Simulation summary

Within DFT (PBE), C1 Ge1 Si2 (space group Ama2, No. 40) is found to have a density of states within about 0.4 eV of the Fermi level of 0.157 states/eV per atom and an energy of mixing from SiGe and SiC in the Ama2 structure of -121.2 meV/atom. Within DFT (r2SCAN), a neutral C-on-B antisite (next to 5 B and 1 C) in B13C2 (space group R-3m) (30-atom cell) (remark: doubtful: the average over energy may be far from the value at the Fermi level itself, and can even change the other way) is found to have a density of states within about 0.4 eV of the Fermi level of 0.136 states/eV per atom. Ta_Hf in Fe2 Hf1 (space group Fd-3m, No. 227) (substituted fraction x = 1/8) was studied in DFT (PBE), where its density of states within about 0.4 eV of the Fermi level equals 0.898 states/eV per atom, its spin polarisation near the Fermi level equals -12.81 %, its net spin moment of the cell equals 24.76 μB and its largest spin moment on one atom equals 1.774 μB. Within rSCAN, a neutral La interstitial in LaB6 (space group Pm-3m) (28-atom cell) is found to have a density of states within about 0.4 eV of the Fermi level of 0.211 states/eV per atom. Al6 Cu1 Pt2 (space group P-3m1, No. 164) was studied in optB88-vdW, where its density of states within about 0.4 eV of the Fermi level equals 0.336 states/eV per atom. C substituting for N (next to 3 Ti and 3 Zr) in ZrTi2Cr2N5 (space group R3m) (20% C) was studied in DFT (PBE), where its density of states within about 0.4 eV of the Fermi level equals 0.375 states/eV per atom, its spin polarisation near the Fermi level equals 18.10 %, its net spin moment of the cell equals 4.934 μB and its largest spin moment on one atom equals 2.465 μB. Within r²SCAN+D3(BJ), Se4 Sn1 Ti1 (space group P2/m, No. 10) is found to have a density of states within about 0.4 eV of the Fermi level of 0.241 states/eV per atom. Within r²SCAN+D3(BJ), In substituting for Nb (site 1 of 2) in monoclinic NbTe2 (space group C2/m) (1 in 9) is found to have a density of states within about 0.4 eV of the Fermi level of 0.451 states/eV per atom. Within DFT (r2SCAN), Vac_Ru^{0} (next to 4 Al and 4 Ru) in Al1 Ru3 (space group Fm-3m, No. 225) (32-atom supercell) is found to have a density of states within about 0.4 eV of the Fermi level of 1.065 states/eV per atom. Within DFT (PBEsol), C1 Ge2 Si3 (space group Imm2, No. 44) is found to have a density of states within about 0.4 eV of the Fermi level of 0.099 states/eV per atom. N6 Ti5 V1 (space group C2/m, No. 12) was studied in r²SCAN+rVV10, where its density of states within about 0.4 eV of the Fermi level equals 0.461 states/eV per atom. Ag3 La1 (space group Fm-3m, No. 225) was studied in DFT (r2SCAN) (remark: doubtful), where its density of states within about 0.4 eV of the Fermi level equals 0.529 states/eV per atom. Within LAK, ordered CoTa2.5Nb0.5S6 (space group P321, No. 150) is found to have a density of states within about 0.4 eV of the Fermi level of 0.303 states/eV per atom. ordered W0.5Mo0.5N (space group P63/mmc, No. 194) was studied in DFT (PBE), where its density of states within about 0.4 eV of the Fermi level equals 0.386 states/eV per atom. GeSi4C (space group Cm) was studied in DFT (PBE), where its density of states within about 0.4 eV of the Fermi level equals 0.075 states/eV per atom. Within DFT (PBEsol), Ti (space group P6/mmm, No. 191) is found to have a density of states within about 0.4 eV of the Fermi level of 1.123 states/eV per atom. Pb_Si^{0} in a sheet of C2 Pb3 Si1 (24-atom supercell) was studied in DFT (r2SCAN), where its density of states within about 0.4 eV of the Fermi level equals 0.273 states/eV per atom. body-centered cubic Li was studied in DFT (r2SCAN), where its density of states within about 0.4 eV of the Fermi level equals 0.448 states/eV per atom, its shear modulus (Hill average) equals 4.31 GPa, its Young's modulus (Hill average) equals 11.65 GPa, its elastic constant C11 equals 14.31 GPa, its elastic constant C12 equals 12.66 GPa and its elastic constant C44 equals 10.72 GPa. When it is measured, the shear modulus is 4.24 GPa (bcc, 298 K), the Young's modulus is 12 GPa, the C11 is 13.42 GPa (bcc, single crystal, 298 K), the C12 is 11.4 GPa (300 K) and the C44 is 8.8 GPa (298 K, EBSD-coupled nanoindentation). Within DFT (PBEsol), Vac_Zr^{0} in Hg1 Zr3 (space group Pm-3n, No. 223) (32-atom supercell) is found to have a density of states within about 0.4 eV of the Fermi level of 0.958 states/eV per atom. Vac_Ta^{0} (site 3 of 3) in Al2 Ta1 Ti1 (space group Amm2, No. 38) (24-atom supercell) was studied in DFT (LDA), where its density of states within about 0.4 eV of the Fermi level equals 0.729 states/eV per atom. Within DFT (PBE), Co_Ni (site 3 of 3) in Ni5 Te8 (space group P-3m1, No. 164) (substituted fraction x = 1/10) is found to have a density of states within about 0.4 eV of the Fermi level of 0.597 states/eV per atom. Within DFT (PBEsol), Ga substituting for Al in RuCuAl4 (space group I422) (1 in 16) is found to have a density of states within about 0.4 eV of the Fermi level of 0.490 states/eV per atom. Vac_C^{0} (site 1 of 3) in C5 Ge1 Si6 (space group Pmm2, No. 25) (48-atom supercell) was studied in DFT (PBEsol), where its density of states within about 0.4 eV of the Fermi level equals 0.086 states/eV per atom. Within LAK, C_N (next to 3 Mo and 3 W) in ordered W0.25Mo0.75N (space group P-3m1, No. 164) (substituted fraction x = 1/16) is found to have a density of states within about 0.4 eV of the Fermi level of 0.347 states/eV per atom. Within SCAN, dhcp Al is found to have a density of states within about 0.4 eV of the Fermi level of 0.398 states/eV per atom. LiHf2Rh4In (space group R-3m) was studied in DFT (PBE), where its density of states within about 0.4 eV of the Fermi level equals 0.296 states/eV per atom. Within DFT (PBEsol), V substituting for W in W2B (space group I4/mcm) (1 in 16) is found to have a density of states within about 0.4 eV of the Fermi level of 0.542 states/eV per atom. TaNbCoAl (space group F-43m) was studied in LAK, where its density of states within about 0.4 eV of the Fermi level equals 0.654 states/eV per atom, its spin polarisation near the Fermi level equals -24.13 % and its largest spin moment on one atom equals 1.648 μB. Within DFT (PBE), ordered Mo0.25W0.75GeSi (space group I4mm, No. 107) is found to have a density of states within about 0.4 eV of the Fermi level of 0.187 states/eV per atom. Within DFT (r2SCAN), Vac_N^{0} in C1 N1 Nb2 (space group Imm2, No. 44) (32-atom supercell) is found to have a density of states within about 0.4 eV of the Fermi level of 0.470 states/eV per atom. Bi_As^{0} in As1 Bi1 In1 Sb1 (space group R3m, No. 160) (28-atom supercell) was studied in DFT (PBEsol), where its density of states within about 0.4 eV of the Fermi level equals 0.539 states/eV per atom. Within DFT (r2SCAN), Ir3Ge7-type Mo3Sb7 (remark: doubtful) is found to have a density of states within about 0.4 eV of the Fermi level of 0.703 states/eV per atom.